Calculated properties

Experiment gives SiO2 (P3221) a volume of 12.56 Å³/atom (298 K, diffraction). At the MACE-MPA-0+D3(BJ) (machine-learned potential) level, SiO2 [Cmce, orthorhombic] shows an atomic volume of 17.4 Å³ per atom.